zinc tungstate (ZnWO4) [I41/a, #88] by PBEsol => volume 11 Å³/atom; vs observed: ZnWO4 (P2/c): volume 11.03 Å³/atom (diffraction)
Mg4Hf4Cu3AgAu4 [P-43m, #215] by r²SCAN => density of states within about 0.4 eV of the Fermi level 0.432 states/eV per atom
Ni3Sb [Pm-3m, #221] by HSE06 => density of states within about 0.2 eV of the Fermi level 0.529 states/eV per atom
FeCo4In5 [P4/mmm] by PBEsol => volume 15 Å³/atom
RuCo6 [C2/m, #12], ε_biax = +1% in the (100) plane by PBEsol => density of states within about 0.2 eV of the Fermi level 1.459 states/eV per atom, spin polarisation near the Fermi level -29.31 %, largest spin moment on one atom 1.717 μB, mean in-plane stress, positive in tension 3.129 GPa
Hg2SnSiP4 [I-4] by AM05 => theoretical band gap 0.4 eV
Nb2PtCo3 [R-3m], -1% uniaxial strain along [1-100] by PBEsol => density of states within about 0.2 eV of the Fermi level 1.470 states/eV per atom, energy relative to the unstrained cell 1.433 meV/atom, uniaxial stress, positive in tension -3.470 GPa
tungsten mononitride (WN) [Pnma, #62] by SG4 => density of states within about 0.2 eV of the Fermi level 0.399 states/eV per atom